formula & space group & system & functional & remark & highest optical phonon frequency at Γ [cm⁻¹] & observed \\
\hline
ordered Na0.5Li0.5RuSe3 & #5 & - & MACE-MPA-0 (machine-learned potential) & without LO-TO splitting & 323 & - \\
Sc2Zn & #139 & - & GGA-PBEsol & without LO-TO splitting & 186 & - \\
CO2 & Pnma & at 1 GPa & HSE06+D3 & without LO-TO splitting & 2486 & CO2 (alpha-CO2 (cubic), Pa-3): highest zone-centre phonon = 2344 cm⁻¹ (film, 65 K, infrared transmission spectroscopy) \\
Ba2TaNbO7 & #38 & - & SevenNet-l3i5 (machine-learned potential) & without LO-TO splitting & 827 & - \\
RuPt6Ag3 & #156 & - & MACE-MPA-0 (machine-learned potential) & without LO-TO splitting & 191 & - \\
YPd5Se & #123 & - & MACE-MPA-0 (machine-learned potential) & without LO-TO splitting & 166 & - \\
Co4AgCu & Amm2 & - & PET-OMat-S (machine-learned potential) & without LO-TO splitting & 251 & - \\
CdZn3Se2Te2 & Pmm2 & - & GGA-PBEsol & without LO-TO splitting & 208 & - \\
C18H10Cl2N2O4 & P21/c & at 6 GPa & PET-OMAD-S+D3(BJ) (machine-learned potential) & without LO-TO splitting & 3188 & - \\
YNi3Si2 & P6/mmm & - & PET-OMat-S (machine-learned potential) & without LO-TO splitting & 394 & - \\
Au8Zn2Al & #12 & - & GGA-PBEsol & without LO-TO splitting & 240 & - \\
C5H4P2O3Se2 & #2 & - & r2SCAN+D4 & without LO-TO splitting & 2437 & - \\
ZrSc5AlAs2 & #38 & - & PET-MAD-S 1.6 (machine-learned potential) & without LO-TO splitting & 377 & - \\
NiAlF6 & #148 & - & PET-OMat-S (machine-learned potential) & without LO-TO splitting & 650 & - \\
SnBi2Se2Te2 & #119 & - & PET-OMat-S (machine-learned potential) & without LO-TO splitting & 141 & - \\
Pd2CuSn4 & #166 & - & PET-MAD-S 1.6 (machine-learned potential) & without LO-TO splitting & 202 & - \\
AuIn2BiSe2 & #119 & - & PET-MAD-S 1.6 (machine-learned potential) & without LO-TO splitting & 197 & - \\
Fe4Pt3Ni & Pmmm & - & PET-OMat-S (machine-learned potential) & without LO-TO splitting & 237 & - \\
V3NbCo2 & #123 & - & GGA-PBEsol & without LO-TO splitting & 280 & - \\
C8H6N2S6 & #14 & - & PET-OMat-S+D3(BJ) (machine-learned potential) & without LO-TO splitting & 3096 & - \\
In2CS & #122 & - & PBEsol+D3 & without LO-TO splitting & 634 & - \\
KCdCO3Cl & P-6m2 & - & SevenNet-l3i5+D3(BJ) (machine-learned potential) & without LO-TO splitting & 1381 & - \\
Fe5Pt6Co & Cmmm & - & PET-OMat-S (machine-learned potential) & without LO-TO splitting & 251 & - \\
BeCu2I4 & #121 & - & GGA-PBEsol & without LO-TO splitting & 434 & - \\
ScHf3C2Te2 & #156 & - & MACE-MPA-0 (machine-learned potential) & without LO-TO splitting & 406 & - \\
Pt7Li3 & #12 & - & PET-OMat-S (machine-learned potential) & without LO-TO splitting & 396 & - \\
Ti3PtO & #221 & - & SevenNet-0 (machine-learned potential) & without LO-TO splitting & 210 & - \\
WMnFeGa & #216 & - & r²SCAN & without LO-TO splitting & 321 & - \\
CrTa4ZrB6 & #10 & - & GGA-PBEsol & without LO-TO splitting & 708 & - \\
ordered In0.5Ga0.5Bi & #156 & - & MACE-MPA-0 (machine-learned potential) & without LO-TO splitting & 155 & - \\
Co4AgFe & Pmm2 & - & MACE-MPA-0 (machine-learned potential) & without LO-TO splitting & 221 & - \\
KAgO2 & #12 & - & GGA-PBEsol & without LO-TO splitting & 581 & - \\